r2SCAN meta-GGA run on ScCr₃W₂ (Cm) finished: density of states within about 0.4 eV of the Fermi level = 0.855 states/eV per atom
r2SCAN meta-GGA run on SnS (stannous sulfide) (P4/nmm), (001) surface plane, film thickness 11.5 Å finished: theoretical smallest direct gap = 1.276 eV [measured: bulk SnS (alpha-SnS, orthorhombic Pnma): smallest direct gap 1.39 eV (single crystal, 27 K, spectroscopic ellipsometry)]
DFT (PBEsol) run on RuAsSe (P21/c), (001) surface, 8.5 Å film finished: surface energy = 1.04 J/m2
MGGAC run on PbCd₂SeTe₂ (Cm), (010) surface plane, film thickness 11.3 Å finished: ionization potential = 5.39 eV
HSE12 run on Zn₂HfO₄ (Pbam), point defect Nb_Hf, 1 of 4 replaced finished: theoretical gap between filled and empty levels = 2.380 eV, net spin moment of the cell = 1 μB, largest spin moment on one atom = 0.789 μB
r2SCAN+SOC run on YNi₄Sn₆ (I4̄2m), (001) surface plane, film thickness 9.3 Å finished: density of states within about 0.2 eV of the Fermi level = 0.563 states/eV per atom
HISS run on KHS (potassium sulfhydrate) (R3m), (112̄0) surface plane, film thickness 4.9 Å finished: theoretical smallest direct gap = 4.650 eV
HSE06 hybrid DFT run on In₄Al₄S₇I (P1), middle pair (remark: doubtful: it includes the strain energy of another functional's geometry) finished: interaction energy of the pair (negative for attraction) = 0.306 eV